DFT results

[LAK] Ti4CO2N (P4/mmm), 2 + 2 superlattice: theoretical band gap E_g = 0.00 eV
[HSE] ordered ScFeSi0.75Ge0.25 (Pm, no. 6): theoretical band gap E_g = 0.00 eV
[HSE] Rh2BiSbS2 (P21), 2 + 2 superlattice: theoretical band gap E_g = 1.14 eV
[HSE] Li2SiTe3 (Imm2): theoretical band gap E_g = 0.85 eV
[mTASK] InBAl4P2Sb4 (Pmm2, no. 25), (2+2) SL: theoretical band gap E_g = 0.18 eV
[HSE] ordered MgSnSb0.5P0.5As (P1, no. 1), (2+2) SL: theoretical band gap E_g = 1.16 eV
[SCAN] chalcopyrite ZnSnAs2 (remark: doubtful: the gap is so narrow that the bands may be crossed or inverted): theoretical band gap E_g = 0.12 eV; vs experiment: band gap = 0.7 eV
[HSE06+D3(BJ)] ordered Ta0.5Nb0.5S2 (R3m, no. 160), (1+1) SL: theoretical band gap E_g = 0.00 eV
[sX-LDA] Sr2Y2CuAgSeSTe4 (Amm2), 1 + 1 superlattice: theoretical band gap E_g = 1.24 eV
[TM] HfGa2 (P6/mmm, no. 191): theoretical band gap E_g = 0.00 eV
[HSE] LaCo (P63/mmc): theoretical band gap E_g = 0.00 eV
[GGA-PBEsol] TlInSn2Bi2 (Pm, no. 6), (1+1) SL: theoretical band gap E_g = 0.00 eV
[r²SCAN] AgAuZnGeTe4 (P2), 2 + 2 superlattice: theoretical band gap E_g = 0.00 eV
[HSE] tetragonal AgGaS2 (remark: doubtful: two programs disagree under PBEsol): theoretical band gap E_g = 2.27 eV; vs experiment: band gap = 2.7 eV (77 K, photoluminescence excitation)
[HSE] ordered Cs0.5Na0.5ZnAs0.5P0.5 (P4mm, no. 99), (1+1) SL: theoretical band gap E_g = 1.00 eV
[HSE] PtAlIn (P4/nmm, no. 129), (1+1) SL: theoretical band gap E_g = 0.00 eV
[r²SCAN] Sr4SeSTe2 (Pmm2): theoretical band gap E_g = 2.12 eV
[HSE] CrMoP2 (P-6m2, no. 187), (4+4) SL: theoretical band gap E_g = 0.00 eV
[HSE] Mn2Ga2Se5, freestanding sheet, double layer, interlayer rotation 180°, Se over a subsurface Se site (remark: doubtful): theoretical band gap E_g = 0.46 eV
[HSEsol] TiGeO4 (P-421m, no. 113), (2+2) SL: theoretical band gap E_g = 3.19 eV
[GW (G₀W₀@r²SCAN)] ordered Zr0.5Ti0.5GeO4 (P2/c, no. 13), (2+2) SL: theoretical band gap E_g = 4.79 eV
[HSE] LaPd2SbAs (P4/nmm, no. 129): theoretical band gap E_g = 0.00 eV
[HSE] Mn3Fe3Co2 (Pmm2, no. 25), (1+1) SL: theoretical band gap E_g = 0.00 eV
[HISS] HfZrCoNi (Amm2, no. 38): theoretical band gap E_g = 0.00 eV